DFT results

Crystal & Space group & Case & Method & Volume [Å³/atom] & experiment \\
\hline
LiNO₃ & R3̄c & +0.8% biaxial strain in the (0001) plane & GGA-PBEsol & 9.6 & - \\
L12 Ag₃In & - & at 2.5 GPa & LDA & 16.7 & Ag3In (Pm-3m) at ambient pressure: volume = 17.79 Å³/atom (diffraction) \\
BaMg2P2 & P-3m1 & - & GGA-PBEsol & 24.6 & - \\
Cs₂NiF₆ & Fm3̄m & - & r²SCAN & 19.4 & - \\
α-Sn & Fd3̄m & at 1.5 GPa & r²SCAN & 34.3 & Sn (Fd-3m) at ambient pressure: volume = 34.19 Å³/atom (diffraction) \\
CdZnSSe & P3m1 & - & PET-OMAD-S (machine-learned potential) & 23.5 & - \\
Y₂InN₃ & P3̄m1 & - & PET-OMat-S (machine-learned potential) & 14.1 & - \\
Na2O & Fm-3m & - & GGA-PBE & 14.6 & volume = 14.25 Å³/atom (diffraction) \\